With GAM, we obtain for SrAu4ZnIn in I-4m2, No. 119 a density of states within about 0.2 eV of the Fermi energy of 0.388 states/eV per atom.

With SevenNet-l3i5 (machine-learned potential), we obtain for VPd2Pt in P4/mmm, No. 123 a single-crystal elastic constant C44 of 100.3 GPa, a Hill-averaged Poisson ratio of 0.329, a polycrystalline longitudinal sound velocity of 4.851 km/s, a shear sound speed (polycrystalline) of 2.452 km/s and a Debye characteristic temperature from elastic data of 332.0 K.

With r2SCAN, we obtain for InAlN2 in P3m1 (-0.5% biaxial strain in the (11-20) plane) a volume per atom of 12.9 Å³/atom.

With HSE06, we obtain for SrMg2TeO6 in R-3, No. 148 (pressurized to 10 GPa) a calculated minimum direct band gap of 5.948 eV.

Calculations on ScAl5N6 in P3m1, No. 156 (+1.5% (0001) biaxial strain) with optB88-vdW yield a calculated minimum direct band gap of 3.064 eV.

Calculations on Ba2BiNbO6 in R-3, No. 148 (-1% (0001) biaxial strain) with HSE06 yield a calculated energy band gap of 3.13 eV. In the lab, Ba2BiNbO6 (double perovskite, R-3) shows a band gap of 2.8 eV (film, 300 K, UV-vis-NIR absorption).

With PET-OMAD-S (machine-learned potential), we obtain for ScCu2Zn in Fm-3m, No. 225 a formation energy from the elements of -0.27 eV/atom.

Calculations on TaTi2N3 in P31m, No. 157 with PET-OMAD-S (machine-learned potential) yield a lowest zone-centre optic mode frequency (negative when imaginary) of 74.71 1/cm.

Calculations on CdHg2Zn2Se5 in R3m, No. 160 (+1.2% (0001) biaxial strain) with Stillinger-Weber (force field) yield a lowest zone-centre optic mode frequency (negative when imaginary) of 29.60 1/cm.

Calculations on ScNi4Ga in F-43m, No. 216 with HSE06 yield a formation energy from the elements of -0.38 eV/atom.

Calculations on Co3CuAl2 in P4mm, No. 99 (+3% (001) biaxial strain) with r2SCAN yield a volume per atom of 11.9 Å³/atom.

With HSE12s, we obtain for 1T-PdSe2 (pressurized to 10 GPa) (remark: without LO-TO splitting) a highest Γ-point phonon frequency of 262 1/cm. Measurements on PdSe2 (orthorhombic puckered pentagonal layered, Pbca) at ambient pressure find a highest zone-centre phonon of 271.5 cm⁻¹ (300 K, Raman).

Calculations on Hf3WC4 in Pm-3m with LDA yield a density of states within about 0.2 eV of the Fermi energy of 0.292 states/eV per atom.

Calculations on Cs2RbNbSe3Te in Cm, No. 8 with PBEsol yield an average ε∞ of 4.591 and a polarization-averaged long-wavelength refractive index of 2.143.

With HSE06, we obtain for Ta2Mo2CN3 in Pm, No. 6 a calculated energy band gap of 0.00 eV.

With HSE06, we obtain for Nb6PdRh in Pm-3 a density of states within about 0.4 eV of the Fermi energy of 0.621 states/eV per atom.

With HSE06, we obtain for TaGa in Cmcm, No. 63 a volume per atom of 16.2 Å³/atom.

Calculations on Cs2RbGaF6 in Fm-3m, No. 225 with HSE06 yield a calculated energy band gap of 8.51 eV.

With PBEsol, we obtain for Ir2B3 in P6_3/mmc, No. 194 a formation energy from the elements of -0.15 eV/atom.

With SOGGA, we obtain for TiSiC2 in R3m, No. 160 a lowest zone-centre optic mode frequency (negative when imaginary) of 159.9 1/cm, an average ε∞ of 13.42 and a polarization-averaged long-wavelength refractive index of 3.663.

Calculations on In2Ga3P3As2 in R3m, No. 160 with TASK yield a calculated energy band gap of 1.15 eV.

Calculations on KMg4Sb3 in P4/mmm, No. 123 with LDA yield a lowest zone-centre optic mode frequency (negative when imaginary) of 53.85 1/cm.

With optB88-vdW, we obtain for MgAg2SnSSe3 in Cm, No. 8 a formation energy from the elements of -0.53 eV/atom.

Calculations on CaPdAu6 in I4/mmm, No. 139 with PET-MAD-S 1.6 (machine-learned potential) yield a lowest zone-centre optic mode frequency (negative when imaginary) of 50.86 1/cm.